| formula | symmetry | measured | method | result |
|---|---|---|---|---|
| Al<sub>3</sub>In<sub>2</sub>As<sub>5</sub> | Imm2 | - | r2SCANh | calculated least direct gap 1.93 eV; density 4.59 g/cm³ |
| ZnMgBaP<sub>2</sub> | P3m1 | - | HSE06 | calculated least direct gap 1.94 eV |
| La<sub>2</sub>HPO<sub>2</sub> | Cmcm | - | r2SCAN+D4 | calculated least direct gap 1.53 eV |
| CuNi3O4 | I4/mcm | - | r2SCANh | calculated least direct gap 2.10 eV; density 6.91 g/cm³; energy above competing phases 33 meV/atom |
| BaNiO₂ | Cmcm | - | r2SCAN+U | calculated least direct gap 1.71 eV; calculated band gap with spin-orbit coupling 1.71 eV |
| SnAl<sub>4</sub>BaTe<sub>8</sub> | C2 | - | PBE0 | calculated least direct gap 3.02 eV; calculated band gap with spin-orbit coupling 2.55 eV; density 4.83 g/cm³ |
| In6Se7 | P21/m | smallest direct gap 0.81 eV (20 K, microthermoreflectance) | HSE06 | calculated least direct gap 0.31 eV |
| ReCuBa<sub>2</sub>N<sub>4</sub> | P2<sub>1</sub>/m | - | r²SCAN | calculated least direct gap 1.27 eV |
| NH<sub>4</sub>K<sub>6</sub>Na<sub>4</sub>Tl<sub>4</sub>Be<sub>6</sub>AlF<sub>30</sub> | Cm | - | HSE06 | calculated least direct gap 6.55 eV |
| AuPt<sub>2</sub>Sc<sub>3</sub>SiSb<sub>2</sub> | Imm2 | - | r²SCAN | calculated least direct gap 0.84 eV |
| LiGaGe2As4 | I-42m | - | HSE06 | calculated least direct gap 0.56 eV |
| iron tetraphosphide | C222<sub>1</sub> | FeP4 (monoclinic, P21/c): band gap 0.32 eV (300 K, thermal gap, twice the resistivity activation energy, resistivity vs temperature) | HSE06 | calculated least direct gap 2.18 eV |